Computed values

* zinc-blende GaN (F-43m, cubic), +2.4% biaxial strain in the (001) plane, other dimensions held: GFN1-xTB (tight binding) energy difference ΔE with respect to the unstrained lattice 9.682 meV atom⁻¹, average in-plane stress (tensile positive) 4.720 GPa
* In1 N4 Sc1 Y2 (R3m, rhombohedral), +1.2% biaxial strain in the (11-20) plane: PBEsol average volume per atom 13.3 A^3/atom
* Ga1 Na1 Se2 (I4/mcm, tetragonal): PBEsol ΔEf -0.84 eV/atom
* Pd1 Pt1 Si2 (Pmc21, orthorhombic), +1% uniaxial strain along [001]: PBEsol calculated band gap 0.00 eV
* Hf3 N5 Zr2 (C2/m, monoclinic), +1.5% biaxial strain in the (001) plane: SevenNet-l3i5 (machine-learned potential) energy difference ΔE with respect to the unstrained lattice 7.510 meV atom⁻¹, average in-plane stress (tensile positive) 6.619 GPa
* Al3 As4 Bi1 Ga2 (R3m, rhombohedral): SevenNet-0 (machine-learned potential) average volume per atom 25.2 A^3/atom
* Cu7In3 (C2), +2% uniaxial strain along [010], other dimensions held: PET-OMAD-S (machine-learned potential) energy difference ΔE with respect to the unstrained lattice 2.421 meV atom⁻¹, uniaxial stress (tension positive) 2.695 GPa
* MoSSe (P-3m1): PBE+D3(BJ) ΔEf -0.83 eV/atom
* O4 Ti1 V1 (Cmmm, orthorhombic), +1.6% biaxial strain in the (100) plane: PBEsol total magnetic moment per atom 0.17 μB/atom
* Mg1 N2 Si1 (R3m, rhombohedral), +1.5% biaxial strain in the (0001) plane: SevenNet-0 (machine-learned potential) (remark: without LO-TO splitting) highest Γ-point phonon frequency 1054 cm^-1 [measured: unstrained Mg1 N2 Si1 (wurtzite-derived orthorhombic, Pna21): highest zone-centre phonon 1026 cm⁻¹ (powder, Raman)]
* Ge1 Mg2 O6 Si1 (R3, rhombohedral), R3 order with 100% unlike pairs: PBE average volume per atom 9.3 A^3/atom
* CuIn5Se8 (F-43m): r2SCAN+D4 (remark: doubtful: it includes the strain energy of another functional's geometry) ΔEf -0.64 eV/atom